PBE gives MnZn4S5 (P3m1) a lattice constant a of 3.867 Å, a lattice constant c of 31.75 Å, a density of 3.852 g/cm³, a mean distance to the nearest neighbour of 2.364 Å, a shortest distance from S to its first shell of neighbours of 2.356 Å and a longest distance from S to its first shell of neighbours of 2.409 Å. PBEsol predicts that Ca2CoAg (P4/mmm) (under biaxial strain of -2% in the (001) plane) has a lattice constant a of 3.372 Å, a lattice constant c of 7.371 Å, a density of 4.892 g/cm³, a mean distance to the nearest neighbour of 2.955 Å, a shortest distance from Ag to its first shell of neighbours of 3.144 Å and a longest distance from Ag to its first shell of neighbours of 3.686 Å. r2SCAN gives GaAl4P4As (R3m) (at 6 GPa) a lattice constant a of 3.820 Å, a lattice constant c of 46.79 Å, a density of 3.172 g/cm³, a mean distance to the nearest neighbour of 2.330 Å, a shortest distance from P to its first shell of neighbours of 2.321 Å and a longest distance from P to its first shell of neighbours of 2.333 Å. PBEsol predicts that Cs2NaCoF6 (Fm-3m) has a lattice constant a of 8.652 Å, a density of 4.734 g/cm³, a mean distance to the nearest neighbour of 2.214 Å, a shortest distance from Co to its first shell of neighbours of 1.946 Å and a longest distance from Co to its first shell of neighbours of 1.946 Å. PBE predicts that Sn2GeSi (P3m1) (under biaxial strain of +0.75% in the (0001) plane) has a lattice constant a of 4.360 Å, a lattice constant c of 7.104 Å, a density of 4.801 g/cm³, a mean distance to the nearest neighbour of 2.656 Å, a shortest distance from Sn to its first shell of neighbours of 2.644 Å and a longest distance from Sn to its first shell of neighbours of 2.696 Å. As measured, Ni3Sn4 (C2/m) has a = 12.214, b = 4.06, c = 5.219 Å (diffraction, on the paper's own axes). As measured, unstrained Ni3Sn4 (C2/m) has a density of 8.65 g/cm³ (298 K). PBEsol predicts that Ni3Sn4 (C2/m) (under biaxial strain of +0.8% in the (010) plane) has a lattice constant a of 12.19 Å, a lattice constant b of 4.001 Å, a lattice constant c of 5.221 Å, a density of 8.797 g/cm³, a mean distance to the nearest neighbour of 2.572 Å and a shortest distance from Ni to its first shell of neighbours of 2.527 Å. PBE predicts that a sheet of W2MoS5Se has a lattice constant a of 3.210 Å, a lattice constant b of 16.66 Å, a mean distance to the nearest neighbour of 2.427 Å and a height between the outermost atoms of 3.317 Å. Experimentally, unstrained MoN (hexagonal) has a density of 9.18 g/cm³ (theoretical (full) density). PBEsol predicts that NiAs-type MoN (P63/mmc) (under biaxial strain of -1.6% in the (11-20) plane) has a lattice constant a of 2.807 Å, a lattice constant c of 5.556 Å, a density of 9.496 g/cm³, a mean distance to the nearest neighbour of 2.140 Å, a shortest distance from N to its first shell of neighbours of 2.140 Å and a longest distance from N to its first shell of neighbours of 2.145 Å. PBE+U gives EuMoBC (Pnma) a lattice constant a of 5.809 Å, a lattice constant b of 4.086 Å and a lattice constant c of 10.49 Å. r2SCAN gives ScInN2 (P-3m1) a lattice constant a of 3.249 Å, a lattice constant c of 15.84 Å, a density of 6.460 g/cm³ and a mean distance to the nearest neighbour of 2.285 Å. PBEsol gives Pb3Ge2Se5 (R-3m) (at 1.5 GPa) a lattice constant a of 4.107 Å, a lattice constant c of 51.00 Å, a density of 7.769 g/cm³, a mean distance to the nearest neighbour of 2.878 Å, a shortest distance from Se to its first shell of neighbours of 2.798 Å and a longest distance from Se to its first shell of neighbours of 3.007 Å. When unstrained SrFBr (P4/nmm) is measured, a = 4.217, c = 7.337 Å. PBE predicts that matlockite-type SrFBr (-1% axial strain in the [110] direction) has a lattice constant a of 4.224 Å, a lattice constant c of 7.638 Å, a density of 4.545 g/cm³, a mean distance to the nearest neighbour of 2.767 Å, a shortest distance from F to its first shell of neighbours of 2.533 Å and a longest distance from F to its first shell of neighbours of 2.533 Å. PBEsol gives Zr5C2N3 (R-3m) (under 8 GPa) a lattice constant a of 3.226 Å, a lattice constant c of 39.45 Å, a density of 7.318 g/cm³, a mean distance to the nearest neighbour of 2.270 Å and a mean distance from the Zr site to its 6 nearest neighbours of 2.280 Å. PBEsol predicts that SnGe3Si12 (Cm) (under biaxial strain of +0.8% in the (100) plane) has a lattice constant a of 17.04 Å, a lattice constant b of 3.952 Å, a lattice constant c of 13.10 Å, a density of 3.253 g/cm³, a mean distance to the nearest neighbour of 2.379 Å and a shortest distance from Ge to its first shell of neighbours of 2.383 Å. PBEsol predicts that SnSiO4 (P2) (+3% axial strain in the [100] direction) has a lattice constant a of 5.911 Å, a lattice constant b of 5.190 Å, a lattice constant c of 8.335 Å, a density of 4.147 g/cm³, a mean distance to the nearest neighbour of 1.721 Å and a shortest distance from Si to its first shell of neighbours of 1.627 Å. In experiments on LaPd2In (P63/mmc), a = 4.644, c = 9.354 Å (293 K, diffraction). r2SCAN gives LaPd2In (P63/mmc) a lattice constant a of 4.667 Å, a lattice constant c of 9.388 Å, a density of 8.751 g/cm³, a mean distance to the nearest neighbour of 2.860 Å, a shortest distance from Pd to its first shell of neighbours of 2.790 Å and a longest distance from Pd to its first shell of neighbours of 3.246 Å.